## Si3GeTe4I4 in No. 1, biaxial ε∥ = -0.75%, (010) plane
r2SCAN+D3(BJ) results
lattice constant a: 7.740 Å
lattice constant b: 7.876 Å
lattice constant c: 7.979 Å
density: 4.586 g/cm³
mean distance to the nearest neighbour: 2.449 Å
shortest distance from I to its first shell of neighbours: 2.433 Å

## TaNbAsP in No. 7
r²SCAN results
lattice constant a: 4.802 Å
lattice constant b: 4.795 Å
lattice constant c: 6.261 Å
density: 9.467 g/cm³
mean distance to the nearest neighbour: 2.558 Å
β of the conventional cell: 112.5 °

## 2H-NbS2
r2SCAN+D3(BJ) results
lattice constant a: 3.333 Å
lattice constant c: 11.95 Å
density: 4.536 g/cm³
mean distance to the nearest neighbour: 2.472 Å
shortest distance from Nb to its first shell of neighbours: 2.472 Å
longest distance from Nb to its first shell of neighbours: 2.472 Å
measured: a = 3.31, c = 11.89 Å (2H, diffraction), density = 4.41 g/cm³ (hexagonal)

## YCo2SiAs in Fmm2
r²SCAN results
lattice constant a: 5.592 Å
lattice constant b: 5.601 Å
lattice constant c: 9.621 Å
density: 6.827 g/cm³
mean distance to the nearest neighbour: 2.425 Å
mean distance from Si to its 5 nearest neighbours: 2.303 Å